DFT results

crystal	symmetry	case	theory	volume [A^3/atom]	experiment
HfMoSi4	P4/mmm	-	GGA-PBEsol	14.4	-
BP (boron phosphide)	P-6m2	-	r²SCAN	10.4	BP (F-43m): volume = 11.77 Å³/atom (diffraction)
GaAlPSb	P3m1	-	GGA-PBE	25.1	-
B2 lithium iodide	-	-	GGA-PBEsol	27.6	LiI (Fm-3m): volume = 27.00 Å³/atom (diffraction)
WMoC	P3m1	-	GGA-PBEsol	12.3	-
Co2ZrSi2	I4/mmm	-	GGA-PBEsol	13.2	-
TiTaW2	Cmm2	-	r²SCAN	16.6	-
W2Mo	P-3m1	-	MACE-MPA-0 (machine-learned potential)	15.9	-
alpha-titanium	-	-	r²SCAN	17.3	volume = 17.64 Å³/atom (diffraction)
YPd2Si2	I4/mmm	-	GGA-PBEsol	16.6	-
zinc-blende AlAs	F-43m	-1.2% uniaxial strain along [110]	AM05	22.9	unstrained AlAs (F-43m): volume = 22.67 Å³/atom (diffraction)
C (carbon)	R-3m	(0001)-plane biaxial strain: -4.5%	rev-vdW-DF2	8.0	unstrained C (Fd-3m): volume = 5.67 Å³/atom (diffraction)